Computed values

* rhombohedral Cd₃Ir₃Nb₂ (#166), (1,1) superlattice: vdW-DF-cx mean atomic volume 16.5 Å³ per atom
* hexagonal close-packed Ti: MS-B86bl mean atomic volume 17.4 Å³ per atom; vs expt.: volume 17.64 Å³/atom (diffraction)